AM05 run on Ge₂PbSi₇ (R3m) (remark: doubtful: it includes the strain energy of another functional's geometry) finished: formation enthalpy = 0.16 eV atom⁻¹
SevenNet-l3i5 (machine-learned potential) run on Lu2Al2GaN5 (R-3m) finished: bulk modulus B_0 = 210 GPa
PBEsol run on roquesite (copper indium sulfide), -3% biaxial strain in the (100) plane, other dimensions held (remark: without LO-TO splitting) finished: highest-frequency Γ mode without LO–TO splitting = 352 cm^-1 [experimental value: unstrained CuInS2 (I-42d): highest zone-centre phonon 328 cm⁻¹ (infrared spectroscopy)]
PBEsol run on SbTeZn₂ (P-6m2) finished: bulk modulus B_0 = 63 GPa